First-principles data

| Crystal | Symmetry | Functional | Average volume per atom [A^3/atom] | expt. |
|---|---|---|---|---|
| Nb$_6$Mo$_3$Ru | P2$_1$/m | r2SCAN+rVV10 | 16.6 | - |
| Ba$_2$Ag$_3$Ga | Imm2 | r2SCAN+rVV10 | 28.9 | - |
| D019 MoIr$_3$ | - | DFT-r2SCAN | 14.4 | volume 14.29 Å³/atom (diffraction) |
| AlICl$_2$ | C2/m | r2SCAN+rVV10 | 33.4 | - |
| Mn$_5$Ga$_2$Si | Cmcm | DFT-r2SCAN | 14.1 | - |
| C15 CaPt2 | Fd-3m | DFT-r2SCAN | 18.7 | - |
| Mo$_2$Si | I4/mcm | DFT-r2SCAN | 14.4 | - |
| D019 WIr$_3$ | P6$_3$/mmc | DFT-r2SCAN | 14.4 | volume 14.35 Å³/atom (diffraction) |
| Li$_5$BiS$_4$ | Immm | r2SCAN+D4 | 18.9 | - |
| Lu$_3$Pt$_2$Ga$_9$ | Immm | DFT-r2SCAN | 17.7 | - |
| LiSrSb | Pnma | optB86b-vdW | 26.9 | volume 27.29 Å³/atom (diffraction) |
| alpha-Sr3(PO4)2 | R-3m | DFT-r2SCAN | 12.8 | volume 12.76 Å³/atom (diffraction) |